DFT results

r2SCAN+rVV10 run on monticellite (MgCaSiO4) finished: isotropic modulus of rigidity = 59.6 GPa, isotropic modulus of elasticity E = 152 GPa, polycrystalline Poisson's ratio ν = 0.277, elastic modulus C11 = 158 GPa, elastic modulus C12 = 84.0 GPa, elastic modulus C13 = 63.8 GPa; vs experiment: shear modulus = 55.2 GPa (monticellite (olivine), single crystal, 298 K, isotropic average)
r2SCAN-L run on AgBiP2S6 (P-1) finished: lattice parameter a = 6.469 Å, b-axis lattice constant = 7.323 Å, c-axis lattice parameter = 9.765 Å, α = 93.47 °, angle β between lattice vectors a and c = 90.56 °, interaxial angle gamma = 95.82 °; vs experiment: a = 6.383, b = 7.144, c = 9.537 Å (single crystal, 298 K, single-crystal X-ray diffraction, on the paper's own axes)
rev-vdW-DF2 run on C14 Fe2Sc finished: spin magnetic moment of Sc = 0.32 μB, spin magnetic moment of Fe = 1.57 μB
optB86b-vdW run on cubic CsPbCl3 (Pm-3m) finished: isotropic modulus of rigidity = 10.6 GPa, isotropic modulus of elasticity E = 27.9 GPa, polycrystalline Poisson's ratio ν = 0.316, elastic modulus C11 = 59.7 GPa, elastic modulus C12 = 8.0 GPa, elastic modulus C13 = 8.0 GPa; vs experiment: shear modulus = 5.67 GPa (cubic perovskite, 323 K, Hill average of single-crystal constants, pulse ultrasonic elastic constants), Poisson's ratio = 0.373 (cubic perovskite, 323 K, Hill average of single-crystal constants, pulse ultrasonic elastic constants)